{"compound": "Sc₂PtGa", "space_group": "#123", "method": "WC", "volume [Å³/atom]": 18}
{"compound": "Hf₃CdHg₂Ga₆", "space_group": "#12", "system": "at 9 GPa", "method": "PBEsol", "volume [Å³/atom]": 17}
{"compound": "YSc₂AlN₄", "space_group": "#8", "method": "PBEsol", "calculated smallest direct gap [eV]": 1.235}
{"compound": "Zr₄AuCu", "space_group": "#97", "method": "r²SCAN", "formation energy [eV/atom]": -0.3}
{"compound": "Cd₄PbS₅", "space_group": "#160", "method": "PET-MAD-S 1.6 (machine-learned potential)", "remark": "without LO-TO splitting", "highest zone-center phonon [cm-1]": 301}
{"compound": "ordered Si₀.₅Ge₀.₅O₂", "space_group": "#82", "method": "HSE06", "lattice constant a [Å]": 5.040, "lattice constant c [Å]": 7.472, "density [g/cm³]": 2.882}
{"compound": "Mn₄AgC₂As", "space_group": "#187", "method": "vdW-DF-cx", "spin polarisation near the Fermi level [%]": -47.20, "largest spin moment on one atom [μB]": 2.273}
{"compound": "SrCaMg2Zn2Ge4", "space_group": "C222", "system": "-1% uniaxial strain along [001]", "method": "r²SCAN", "lattice constant a [Å]": 6.188, "lattice constant b [Å]": 11.13, "lattice constant c [Å]": 6.100, "density [g/cm³]": 4.725, "mean distance to the nearest neighbour [Å]": 2.733, "shortest distance from Ca to its first shell of neighbours [Å]": 3.304}
{"compound": "MnWC₂", "space_group": "#194", "system": "on the lattice of MnWN2", "method": "PBEsol+DMFT", "largest lasting moment of a d shell in the paramagnet [μB]": 0.701, "largest instantaneous moment of a d shell [μB]": 2.058, "mass enhancement of the quasiparticles": 1.751}
{"compound": "B5N3As2", "space_group": "Cm", "method": "r²SCAN", "lattice constant a [Å]": 9.553, "lattice constant b [Å]": 2.907, "lattice constant c [Å]": 7.165, "density [g/cm³]": 4.704, "mean distance to the nearest neighbour [Å]": 1.676, "β of the conventional cell [°]": 119.2}
{"compound": "ZrNi₂In₅", "space_group": "#139", "method": "MACE-MPA-0 (machine-learned potential)", "formation energy [eV/atom]": -0.2}
{"compound": "C₄Se₆", "space_group": "#14", "system": "at 4 GPa", "method": "SG4", "remark": "doubtful", "electron effective mass [m_e]": 1.13}
{"compound": "C₁₆H₂₀S₂", "space_group": "#2", "system": "at 4 GPa", "method": "r²SCAN+D3(BJ)", "remark": "without LO-TO splitting", "highest zone-center phonon [cm-1]": 3231}
{"compound": "C6H5N3OSe", "space_group": "P21", "system": "at 6 GPa", "method": "rVV10", "calculated smallest direct gap [eV]": 2.032}
{"compound": "Ti2VPt", "space_group": "Ama2", "method": "HSE06", "density of states within about 0.2 eV of the Fermi level [states/eV per atom]": 0.593}
{"compound": "Zr₆WPd", "space_group": "#139", "method": "mBEEF", "formation energy [eV/atom]": -0.1}
{"compound": "Au8Cd3", "space_group": "C2/m", "method": "PET-OMat-S (machine-learned potential)", "shear modulus (Hill average) [GPa]": 17.37, "Young's modulus (Hill average) [GPa]": 49.52, "Poisson's ratio (Hill average)": 0.425, "longitudinal speed of sound in a polycrystal [km/s]": 2.935, "transverse speed of sound in a polycrystal [km/s]": 1.059, "elastic Debye temperature [K]": 135.1}
{"compound": "TiSn₂Pt₂Se₁₀", "space_group": "#156", "method": "Hartree-Fock", "remark": "doubtful", "calculated band gap [eV]": 5.2}
{"compound": "γ-PdCl₂", "space_group": "#14", "method": "PBEsol+DMFT", "largest lasting moment of a d shell in the paramagnet [μB]": 0.008, "largest instantaneous moment of a d shell [μB]": 0.830}
{"compound": "SrCaFeN₂", "space_group": "#12", "system": "-0.75% uniaxial strain along [100]", "method": "PBEsol", "hole mass (harmonic mean over directions) [m_e]": 0.909, "largest spin moment on one atom [μB]": 2.076, "energy relative to the unstrained cell [meV/atom]": 0.160, "uniaxial stress, positive in tension [GPa]": -0.291}
{"compound": "CoNi₇B₄", "space_group": "#38", "system": "+2% uniaxial strain along [001], other dimensions held", "method": "PBEsol", "density of states within about 0.4 eV of the Fermi level [states/eV per atom]": 0.742, "spin polarisation near the Fermi level [%]": -7.03, "largest spin moment on one atom [μB]": 0.484, "energy relative to the unstrained cell [meV/atom]": 4.905, "uniaxial stress, positive in tension [GPa]": 8.982}
{"compound": "Zn2Hg2Se3S", "space_group": "Pm", "method": "PBEsol", "shear modulus (Hill average) [GPa]": 20.66, "Young's modulus (Hill average) [GPa]": 55.56, "median energy of the optical transitions [eV]": 3.415, "Poisson's ratio (Hill average)": 0.344, "longitudinal speed of sound in a polycrystal [km/s]": 3.591, "transverse speed of sound in a polycrystal [km/s]": 1.749}
{"compound": "Lu₆Cu₂ZnAg₃", "space_group": "#107", "method": "SevenNet-l3i5 (machine-learned potential)", "formation energy [eV/atom]": -0.3}
{"compound": "Cu₃Ga", "space_group": "#221", "method": "PBEsol", "elastic constant C44 [GPa]": 81.72, "Poisson's ratio (Hill average)": 0.353, "longitudinal speed of sound in a polycrystal [km/s]": 4.927, "transverse speed of sound in a polycrystal [km/s]": 2.349, "elastic Debye temperature [K]": 343.5}
{"compound": "Gd2S3-type Sc₂O₃", "space_group": "#62", "method": "PBEsol", "energy relative to the Pbca structure [meV/atom]": 73.62}
{"compound": "CsGeSbI₆", "space_group": "#149", "method": "HSE06", "volume [Å³/atom]": 51}
{"compound": "MnFe4Al3", "space_group": "P4/mmm", "method": "HSE06", "remark": "doubtful: it relaxed to a cell whose proportions differ from the given one's by over 8%", "lowest optical phonon at the zone centre (negative if imaginary) [cm⁻¹]": 94.28}
{"compound": "Ta₃Sb₄", "space_group": "#139", "system": "on the lattice of Zr3Sb4", "method": "HSE06", "calculated band gap [eV]": 0.0}
{"compound": "Mg2Cd3S3Se2", "space_group": "Imm2", "system": "+0.5% uniaxial strain along [001]", "method": "PBEsol+D3(BJ)", "calculated band gap [eV]": 1.4}
{"compound": "Li₂HfF₆", "space_group": "#162", "method": "HSE06", "volume [Å³/atom]": 11, "experiment": "volume = 11.06 Å³/atom (293 K, diffraction)"}
{"compound": "CsInMo₂O₈", "space_group": "#164", "method": "HSE06", "density [g/cm³]": 3.798, "mean distance to the nearest neighbour [Å]": 1.911, "lattice constant a [Å]": 5.878, "lattice constant c [Å]": 8.293, "mean distance from the Cs site to its 20 nearest neighbours [Å]": 3.685}
{"compound": "Sr₄Sn₃O₁₀", "space_group": "#139", "system": "+2.4% biaxial strain in the (100) plane", "method": "r²SCAN", "electron effective mass [m_e]": 0.30}